Computed values

## intermetallic Ir₂NiPt₂ in R3̄m, #166
r2SCAN results
density: 19.59 g/cm³
mean distance to the nearest neighbour: 2.629 Å
lattice constant a: 2.731 Å
lattice constant c: 32.81 Å
mean distance from the Pt site to its 12 nearest neighbours: 2.719 Å

## intermetallic Ti₂MoAl in P4/mmm, #123
r²SCAN+SOC results
density of states within about 0.2 eV of the Fermi level: 0.620 states/eV per atom
mean Fermi velocity: 3.771 10⁵ m/s

## ordered KGa₀.₅Al₀.₅O₂ in P2/m, #10
LDA results
theoretical band gap: 4.1 eV

## LiTaF₆ (lithium tantalum fluoride) in Fm3̄m, #225
LDA results
theoretical band gap: 6.3 eV

## ordered Hg₀.₅Mg₀.₅Se in P3m1, #156
HSE06 results
volume: 28 Å³ per atom

## intermetallic WRuIr₂ in I4̄m2, #119
PBEsol results
bulk modulus: 368 GPa

## Ba₃Cu₂O₅ (barium copper oxide) in Immm, #71
r2SCAN results
volume: 16 Å³ per atom

## LuInS₂ (lutetium indium sulfide) in R3m, #160
PET-OMAD-S (machine-learned potential) results
lowest optical phonon at the zone centre (negative if imaginary): 49.53 cm⁻¹

## intermetallic NbGa in Cmcm, #63
r²SCAN+SOC results
formation energy: -0.4 eV per atom

## La₂O₃ (lanthanum oxide) in R3̄, #148
HSE06+BSE results
refractive index at 589 nm with excitons: 2.096
experiment: La2O3 (phase not stated): refractive index = 1.88 (at 525 nm, approximate, for 500-550 nm)

## wurtzite SiC, +1.2% shear strain between [11-20] and [1-100]
r2SCAN results
energy relative to the unstrained cell: 0.994 meV/atom
shear stress: 2.577 GPa

## intermetallic Pd₄AuIn in C2/m, #12, at 6 GPa
PBEsol results
remark: without LO-TO splitting
highest zone-center phonon frequency: 218 cm⁻¹

## Ga2BAs3 in I-4m2, +3% biaxial strain in the (001) plane, other dimensions held
PET-MAD-S 1.6+D3(BJ) (machine-learned potential) results
energy relative to the unstrained cell: 19.47 meV/atom
mean in-plane stress, positive in tension: 5.082 GPa

## ordered Sn₀.₅Ge₁.₅C in P3m1, #156, -1.6% biaxial strain in the (0001) plane
PBEsol results
lowest optical phonon at the zone centre (negative if imaginary): 65.15 cm⁻¹

## HgGa₄P₄Te in R3m, #160, -1.2% biaxial strain in the (0001) plane
PBEsol results
remark: without LO-TO splitting
highest zone-center phonon frequency: 365 cm⁻¹

## Ba₂SrPbPt₂O₆ in Cm, #8
MACE-MPA-0 (machine-learned potential) results
volume: 17 Å³ per atom

## KCdP (potassium cadmium phosphide) in P6₃/mmc, #194
HSE06 results
formation energy: -0.4 eV per atom

## chalcopyrite BeSiAs₂
PBEsol results
volume: 19 Å³ per atom

## VSi (vanadium silicide) in P2₁3, #198
r2SCAN results
density: 5.013 g/cm³
mean distance to the nearest neighbour: 2.378 Å
lattice constant a: 4.713 Å
mean distance from the V site to its 13 nearest neighbours: 2.697 Å

## ordered Fe₃Al₀.₅Ga₀.₅Si₂ in I4/mmm, #139, +3% uniaxial strain along [001], other dimensions held
r2SCAN results
remark: without LO-TO splitting
highest zone-center phonon frequency: 424 cm⁻¹

## NaScS2 in R-3m
mBEEF results
formation energy: -2.0 eV per atom

## ordered Hg₀.₂₅Zn₀.₇₅S₀.₅Te₀.₅ in R3m, #160
r2SCAN results
density: 5.854 g/cm³
mean distance to the nearest neighbour: 2.467 Å
lattice constant a: 4.133 Å
lattice constant c: 41.20 Å
mean distance from the Hg site to its 4 nearest neighbours: 2.763 Å

## CaIrMnSi₂ (calcium iridium manganese silicide) in I4̄m2, #119
MACE-MPA-0 (machine-learned potential) results
volume: 17 Å³ per atom

## kesterite Cu₂ZnSnSe₄, +2% biaxial strain in the (001) plane
r²SCAN+D3(BJ)-ATM results
remark: doubtful: the gap is so narrow that the bands may be crossed or inverted
theoretical smallest direct gap: 0.017 eV
experiment: unstrained Cu2ZnSnSe4 (I-4): band gap = 1.0 eV